DFT results

- TaGeSi (space group Fdd2), (0 1 0) surface plane, 10.9 Å thick layer: DFT (PBE) (remark: doubtful: it includes the strain energy of another functional's geometry) γ_surf 1.72 J m-2
- BiSb3Se2Te4 (space group Cm), 2D sheet, 1L: PBEsol+D3(BJ) conduction band minimum below the vacuum level 4.37 eV
- ordered W0.5Mo0.5Se2 (space group Cc): DFT-LDA calculated minimum vertical band gap 0.943 eV; vs measured: W0.5Mo0.5Se2 (alloy, P63/mmc): smallest direct gap = 1.6 eV (80 K, reflectance)
- Mn2IrPt (space group C2/m): DFT (PBE) (remark: not the ground state) magnetic moment per atom 0.88 Bohr magnetons per atom
- Al2GaPAs2 (space group Imm2), (0 1 0) surface plane, 12.0 Å thick layer: revPBE+D3(BJ) (remark: doubtful: the cell isn't fully relaxed) E_vac − E_VBM 5.21 eV
- ordered InP0.5Sb0.5 (space group R3m), Pb substitutional on In (next to 1 P and 3 Sb), substituted fraction x = 1/14: RPBE (remark: doubtful) density of states within about 0.4 eV of the Fermi energy 0.129 states/eV per atom
- orthorhombic tridymite (SiO2) (space group C222_1), (1 1 0) surface plane, 13.2 Å thick layer: DFT (PBE) γ_surf 1.75 J m-2; vs measured: SiO2 (phase not stated): mean surface energy = 0.3 J/m²
- AgPS3 (space group C2/m), (0 1 0) surface plane, 6.7 Å thick layer: RPBE calculated minimum vertical band gap 1.984 eV